crystal; space group; system; method; remark; E_form [eV per atom]; measured
TiSO; Cmmm; -; PBE; doubtful: it includes the strain energy of another functional's geometry; -2.0; -
ordered CdSe0.2Te0.8; R3m, no. 160; -; r²SCAN; doubtful: it includes the strain energy of another functional's geometry; -0.6; -
ZrO2; P42/nmc; -; r²SCAN+rVV10; doubtful: it includes the strain energy of another functional's geometry; -3.8; ZrO2 (baddeleyite, P21/c): formation enthalpy -3.732 eV/atom
HfGeSi2N4O2; P1, no. 1; -; PBEsol; doubtful: it includes the strain energy of another functional's geometry; -1.4; -
MoAsF; R3m; sheet, 1 layer; PBE+D3(BJ); -; -0.7; -
In3Ga2P3As2; Cm; -; r²SCAN; doubtful: it includes the strain energy of another functional's geometry; -0.4; -
ScCoSn; Fmmm, no. 69; -; PBEsol; -; -0.3; -
MgLaAuAl; F-43m, no. 216; -; revPBE; -; -0.5; -
Ti3Co3SiGe2; P-6, no. 174; -; PBE; -; -0.7; -
ordered Hf0.8Zr0.2N; Immm, no. 71; -; rev-vdW-DF2; doubtful: it includes the strain energy of another functional's geometry; -2.1; -
Ti2AlGaO6; R3; -; PBE; doubtful: it includes the strain energy of another functional's geometry; -2.5; -
Hf5Zr2NbN8; Pm, no. 6; -; RPBE; doubtful: it includes the strain energy of another functional's geometry; -1.4; -
AuSn4; Ccce; -; LDA; -; -0.1; AuSn4 (phase not stated): formation enthalpy -9.25 kcal/mol, or -0.0802 eV/atom (298.15 K)
PtPdGeSi; Pm, no. 6; -; r²SCAN; -; -0.5; -
Cu3Au-type Pt3Cd; -; -; PBEsol; -; -0.2; -
Al5In3Ga4Te2Se10; -; sheet; PET-OMat-S (machine-learned potential); -; -0.6; -
Pt3Zn3Sn2; Pmm2; -; PBEsol; -; -0.3; -
InGaAl2O6; Cm, no. 8; -; LDA; -; -2.6; -
In2GaAl2PAs4; Cm; -; PBEsol+D3(BJ); doubtful: it includes the strain energy of another functional's geometry; -0.2; -
ThCoPb; P-62m; -; r²SCAN; -; -0.2; -
Cu3SbSe4; I-42m; -; PBEsol; -; -0.2; formation enthalpy -178.6 kJ/mol, or -0.2314 eV/atom (powder, 298 K, EMF)
Ba2MnFeO6; P4/mmm; -; r²SCAN; doubtful: it includes the strain energy of another functional's geometry; -2.3; -
ordered In0.5Ga0.5S; P6_3mc, no. 186; two-dimensional structure, layer count 1; optB88-vdW; doubtful: it includes the strain energy of another functional's geometry; -0.6; -
K2TaNbO6; P4/mmm, no. 123; -; PBE; -; -2.7; -
FeTi2S4; C2/m, no. 12; -; LDA; -; -1.4; -
MnSnGe; P4/nmm, no. 129; -; PBE; not the ground state; 0.1; -
TiPdGe; P-62m, no. 189; -; PBE; doubtful: it includes the strain energy of another functional's geometry; -0.6; -
Zr2SnMoTe8; P2/m, no. 10; -; MACE-MPA-0 (machine-learned potential); "not the ground state; doubtful: it includes the strain energy of another functional's geometry"; -0.5; -
AlVSe2Te2; Pm, no. 6; two-dimensional structure, layer count 1; vdW-DF-C09; doubtful: it includes the strain energy of another functional's geometry; -0.4; -
Nb2O5; Pmmn, no. 59; -; MACE-MPA-0 (machine-learned potential); -; -2.7; Nb2O5 (phase not stated): formation enthalpy -1900 kJ/mol (298 K)
Sn2PtS2Se4; Cm, no. 8; -; PBE; doubtful: it includes the strain energy of another functional's geometry; -0.3; -
Sn3SiO8; P2/m; -; MACE-MPA-0 (machine-learned potential); -; -2.0; -